DFT results

Compound & Space group & System & Method & Calculated band gap [eV] & measured \\
\hline
LaAg5Se4 & C2/m & -0.8% biaxial strain in the (100) plane & hybrid DFT (HSE06) & 0.52 & - \\
In2C3N6 & C2/m & - & AM05 & 1.04 & - \\
TlPbBr3 & Pnma & - & DFT-LDA & 2.25 & - \\
lithium phosphate & Pnma & +1% equibiaxial strain in (010) & hybrid DFT (HSE06) & 7.80 & unstrained Li3PO4 (Pnma): optical gap = 8.16 eV (single crystal, 293 K, optical absorption edge at K = 100 cm-1) \\